[SevenNet-0 (machine-learned potential)] HfZr2N3 in C2/m, -2% uniaxial strain along [001]: mean atomic volume = 12.0 Å³ per atom
[DFT (PBEsol)] AlW3 in Fm-3m: formation energy from the elements = 0.16 eV atom⁻¹
[PBE+D3] Ga4Al3As6Bi in I-4m2: mean atomic volume = 24.6 Å³ per atom
[DFT (PBEsol)] PtPb4 in P4/nbm: lattice parameter along the a axis = 6.713 Å, length of lattice vector c = 5.883 Å, density = 12.83 g/cm³, ⟨dNN⟩ = 2.897 Å, shortest Pb–X distance (X in the first shell) = 2.897 Å, maximum distance from Pb to its first-shell neighbors = 3.750 Å [lab value: a = 6.695, c = 6.009 Å (X-ray diffraction)]
[SevenNet-0 (machine-learned potential)] TaNbTiN3 in Amm2: K0 = 312 GPa
[WC] YScAl2As4 in R-3m: electronic density of states near the Fermi level (within about 0.4 eV) = 0.285 states/eV per atom
[DFT (PBEsol)] zinc-blende GaBi in F-43m, -0.5% uniaxial strain along [110]: mean atomic volume = 31.6 Å³ per atom
[PET-MAD-S 1.6 (machine-learned potential)] NbWTi2O8 in Imm2: lowest optical-branch frequency at the BZ center (negative for an imaginary mode) = 34.49 cm-1